Calculated properties

Formula; Space group; System; Method; Remark; Result; measured
B2 AlIr; Pm-3m, cubic; uniaxial strain ε = +1% along [110]; r²SCAN; -; "density 13.50 g/cm³; mean distance to the nearest neighbour 2.587 Å; shortest distance from Ir to its first shell of neighbours 2.587 Å; longest distance from Ir to its first shell of neighbours 2.608 Å; mean transverse strain -0.259 %"; unstrained AlIr (Pm-3m): density 13.709 g/cm³ (X-ray)
beta-stannous selenide; -; +3% (001) biaxial strain; AK13; -; hole mass (harmonic mean over directions) 0.152 m_e; unstrained SnSe (orthorhombic, Pnma): hole mass 0.15 m_e (density-of-states)
intermetallic PuSn3; Pm-3m, cubic; -; r²SCAN; not the ground state; volume 25.6 Å³ per atom; volume 24.81 Å³/atom (diffraction)
SnSeO; P3_1, trigonal; -; LDA; -; hole mass (harmonic mean over directions) 1.259 m_e; -
P8TeSe11; P1, triclinic; -; MACE-MPA-0+D3(BJ) (machine-learned potential); -; lowest optical phonon at the zone centre (negative if imaginary) 20.15 cm⁻¹; -
palladium monogermanide; F-43m, cubic; -; GGA-PBEsol; -; "density of states within about 0.2 eV of the Fermi level 0.462 states/eV per atom; mean Fermi velocity 9.254 10⁵ m/s; energy relative to the Pnma structure 552.8 meV/atom"; -
CSi5; C222; +3% biaxial strain in the (010) plane; Tersoff (force field); -; "energy relative to the unstrained cell 17.92 meV/atom; mean in-plane stress, positive in tension 5.844 GPa"; -
A15 V3Si; Pm-3n; +1.5% uniaxial strain along [111]; r²SCAN; -; "density of states within about 0.2 eV of the Fermi level 1.405 states/eV per atom; energy relative to the unstrained cell 1.309 meV/atom; uniaxial stress, positive in tension 2.601 GPa"; -
intermetallic Mo4Fe; I4/m, tetragonal; -; BLYP; -; "density of states within about 0.2 eV of the Fermi level 0.812 states/eV per atom; spin polarisation near the Fermi level 15.75 %; largest spin moment on one atom 2.225 μB"; -
lutetium(III) fluoride; Pm-3m, cubic; -; GGA-PBEsol; without LO-TO splitting; highest zone-center phonon 434 cm⁻¹; LuF3 (Pnma): highest zone-centre phonon 528 cm⁻¹ (295 K, polarized Raman)
barium zirconium lead oxide (BaZrPbO5); C2/c, monoclinic; -; GGA-PBEsol; -; "median energy of the optical transitions 6.017 eV; hole mass (harmonic mean over directions) 0.699 m_e"; -
iron nitride (Fe3N8); R-3m, rhombohedral; 120° magnetically ordered state; GGA-PBEsol; -; "largest spin moment on one atom 0.897 μB; energy relative to the parallel start 57.68 meV per Fe atom; density of states within about 0.4 eV of the Fermi level 0.783 states/eV per atom"; -
intermetallic Au3Sn; Fm-3m, cubic; -; TM; -; formation energy -0.05 eV per atom; -
magnesium cadmium mercury selenide (Mg3Cd2HgSe6); P3m1, trigonal; -; GGA-PBEsol; -; electron effective mass 0.09 electron masses; -
ZnPb3Se3Te; Pmm2, orthorhombic; -; GGA-PBEsol; doubtful: the gap is so narrow that the bands may be inverted; electron effective mass 0.43 electron masses; -
Ag3TlTiS4; P-43m; -; GGA-PBEsol; -; electron effective mass 1.03 electron masses; -